{"compound": "MoTcBr7", "space_group": "Cm", "method": "r2SCAN+rVV10", "mean atomic volume [Å³/atom]": 30.4}
{"compound": "orthorhombic CaZrO3", "space_group": "Pnma", "measured": "volume 12.87 Å³/atom (diffraction)", "method": "DFT (r2SCAN)", "mean atomic volume [Å³/atom]": 12.9}
{"compound": "tetragonal LuPO4", "space_group": "P4/nbm, tetragonal", "measured": "LuPO4 (I41/amd): volume 11.45 Å³/atom (diffraction)", "method": "DFT (r2SCAN)", "mean atomic volume [Å³/atom]": 10.4}
{"compound": "monoclinic copper iron oxide CuFe3O6", "space_group": "Pc, monoclinic", "method": "DFT (r2SCAN)", "mean atomic volume [Å³/atom]": 9.8}
{"compound": "monoclinic cesium palladium gold sulfide CsPd2AuS4", "space_group": "C2/m, monoclinic", "method": "r2SCAN+rVV10", "mean atomic volume [Å³/atom]": 26.6}
{"compound": "ZrV2H6", "space_group": "I41md", "method": "DFT (r2SCAN)", "mean atomic volume [Å³/atom]": 6.9}
{"compound": "orthorhombic lanthanum lutetium oxide LaLu3O6", "space_group": "Pmc2_1, orthorhombic", "method": "DFT (r2SCAN)", "mean atomic volume [Å³/atom]": 13.9}
{"compound": "monoclinic Na2Tl4C3O9", "space_group": "Cm, monoclinic", "method": "DFT (r2SCAN)", "mean atomic volume [Å³/atom]": 16.6}